DFT results

Ga3AlO6 [Cm]
functional: GFN1-xTB (tight binding)
volume: 11.1 Å³/atom

Ag2CuSn [P-6m2], at 12 GPa
functional: DFT (LDA)
volume: 15.6 Å³/atom

chalcopyrite CuAlS2 [I-42d]
functional: PBE+D3(BJ)
volume: 18.1 Å³/atom
lab value: volume 18.38 Å³/atom (diffraction)

SrAl<sub>2</sub>NbO<sub>6</sub> [R32, No. 155]
functional: DFT-r2SCAN
volume: 10.2 Å³/atom

InNaO [P4/mmm], +2% biaxial strain in the (001) plane
functional: PET-OMAD-S (machine-learned potential)
volume: 17.3 Å³/atom

BaSrTa2O6 [Amm2], at 16 GPa
functional: DFT-PBE
volume: 12.5 Å³/atom

HfTa2Nb2C5 [R-3m]
functional: PET-MAD-S 1.6 (machine-learned potential)
volume: 11.4 Å³/atom

Sn<sub>7</sub>Si [Cm, No. 8], (001) in-plane biaxial strain of -1.5%
functional: PET-MAD-S 1.6 (machine-learned potential)
volume: 32.8 Å³/atom

Nb4AlSiC2 [Pm], at 20 GPa
functional: DFT-PBE
volume: 13.0 Å³/atom

InGaAlSb<sub>3</sub> [P3m1, No. 156]
functional: DFT-PBEsol
volume: 30.7 Å³/atom

VNbS<sub>4</sub> [Cmmm, No. 65], at p = 8 GPa
functional: PET-OMat-S (machine-learned potential)
volume: 17.8 Å³/atom

CdZn<sub>3</sub>S<sub>4</sub> [R3m, No. 160]
functional: DFT-PBE
volume: 21.6 Å³/atom

β-Ga<sub>2</sub>Se<sub>3</sub>
functional: DFT (LDA)
volume: 23.7 Å³/atom
lab value: volume 24.56 Å³/atom (diffraction)

TlBiMo<sub>2</sub>O<sub>6</sub> [Pmm2, No. 25], (100) in-plane biaxial strain of -3%
functional: r2SCAN+rVV10
volume: 12.6 Å³/atom

Co<sub>2</sub>PtPd [P4mm, No. 99], (110) in-plane biaxial strain of -2.4%
functional: EAM (force field)
volume: 12.8 Å³/atom

α-quartz GeO2 [P3221], -0.75% uniaxial strain along [1-100]
functional: SevenNet-0 (machine-learned potential)
volume: 14.3 Å³/atom
lab value: unstrained GeO2 (P3121): volume 13.54 Å³/atom (298 K, diffraction)

GaAl<sub>2</sub>As<sub>2</sub>P [Cm, No. 8], +3.6% [100] uniaxial strain
functional: DFT-PBE
volume: 23.1 Å³/atom

InScN<sub>2</sub> [I-42d, No. 122]
functional: DFT-PBEsol
volume: 14.8 Å³/atom

YbReMnSb<sub>2</sub> [P3m1, No. 156], +0.75% [0001] uniaxial strain
functional: DFT-PBE
volume: 23.1 Å³/atom

AlB<sub>2</sub>N<sub>2</sub>P [Imm2, No. 44], (001) in-plane biaxial strain of -3.6%
functional: SevenNet-l3i5 (machine-learned potential)
remark: doubtful: it relaxed to a cell whose proportions differ from the given one's by over 8%
volume: 13.0 Å³/atom

W3ReS8 [P-6m2]
functional: PBE+D3(BJ)
volume: 17.3 Å³/atom

B2 PdMn [Pm-3m, No. 221]
functional: MACE-MPA-0 (machine-learned potential)
remark: not the ground state
volume: 15.2 Å³/atom
lab value: volume 15.63 Å³/atom (diffraction)

BaSrHfTiO<sub>6</sub> [Cm, No. 8], -2% [001] uniaxial strain
functional: DFT-PBE
volume: 13.4 Å³/atom

trigonal Zn2Hg2SeSTe2 [P3m1]
functional: DFT-PBEsol
volume: 27.5 Å³/atom

GaBN2 [Pmm2], at 1.5 GPa
functional: r2SCAN+rVV10
volume: 10.7 Å³/atom

LiZnPS4 [I-4]
functional: PET-OMat-S (machine-learned potential)
volume: 22.0 Å³/atom
lab value: volume 20.96 Å³/atom (diffraction)

PbSnSeTe [R3m, No. 160], at p = 2 GPa
functional: DFT-PBE
volume: 30.5 Å³/atom

Sc<sub>3</sub>PbC [Pm-3m, No. 221]
functional: DFT-PBEsol
volume: 18.4 Å³/atom

sapphire (Al<sub>2</sub>O<sub>3</sub>), at p = 6 GPa
functional: DFT-PBEsol
volume: 8.4 Å³/atom
lab value: Al2O3 (R-3c) at ambient pressure: volume 8.49 Å³/atom (298 K, diffraction)

TiS<sub>2</sub> [P-3m1, No. 164], (0001) in-plane biaxial strain of +3%
functional: PBE+D3(BJ)
volume: 18.8 Å³/atom
lab value: unstrained TiS2 (P-3m1): volume 19.14 Å³/atom (diffraction)

ScGaN<sub>2</sub> [P4/mmm, No. 123], -2.4% [100] uniaxial strain
functional: DFT-r2SCAN
volume: 10.4 Å³/atom

TaNbCN [P3m1, No. 156], +0.75% [0001] uniaxial strain
functional: PET-MAD-S 1.6 (machine-learned potential)
volume: 13.6 Å³/atom